Computed values

TiPtSi (No. 216); DFT (r2SCAN); mean atomic volume 16.9 Å³/atom
Y₂HfN₃ (No. 12); HSEsol; mean atomic volume 13.1 Å³/atom
BaNaN (No. 107); SevenNet-l3i5 (machine-learned potential); mean atomic volume 21.9 Å³/atom
Ga3B2As4Sb (R3m); DFT (r2SCAN); mean atomic volume 20.2 Å³/atom
ordered CsCd₀.₅Zn₀.₅P (No. 187); PET-OMat-S (machine-learned potential); mean atomic volume 31.7 Å³/atom
Mn₃Ag₃O₄ (No. 166); hybrid DFT (HSE06) (remark: not the ground state); mean atomic volume 18.0 Å³/atom
HfCoZn (Cmcm), +0.75% uniaxial strain along [100]; SevenNet-l3i5 (machine-learned potential); mean atomic volume 15.2 Å³/atom
bcc Nb; GFN1-xTB (tight binding); mean atomic volume 19.1 Å³/atom [observed: volume = 17.98 Å³/atom (diffraction)]